First-principles data

crystal	space group	case	theory	computed band gap Eg [eV]	measured
C4H10N2O4	P212121	-1.5% biaxial (001) strain at constant perpendicular cell length	HSE06+D3	6.62	unstrained C4H10N2O4 (P212121): optical gap 5.1 eV (single crystal, UV-vis absorbance and diffuse reflectance edge)
Si2Ge3C	P3m1	-	HSE06	0.00	-
demicheleite-(Cl) (bismuth sulfochloride)	-	-	rev-vdW-DF2	1.76	band gap 1.89 eV (SbSI type)
Co2CuIn4	C2/m	-	HSE12s	0.00	-
BeNa2GeO4	I-4	-	r2SCAN	4.70	-
F6LiRbTi	P312	-	HSE06	7.28	-
C6H6N2OS2	P21	at 1 GPa	DD-PBE0	3.60	-
Pb3CdSe2Te2	R-3m	-	r2SCAN	0.82	-
Al8AsN2P4Sb	Amm2	uniaxially strained by -0.75% along [001]	HSE06	0.00	-
Fe2Ge3Nb2Sc2Si	Cm	(100)-plane biaxial strain: +0.75%	r2SCAN+SOC	0.00	-
MgCoSn2	Cmcm	-	PBEsol	0.00	-
CO2 (carbon dioxide)	P42/mnm	under an applied pressure of 3 GPa	optB88-vdW	6.52	-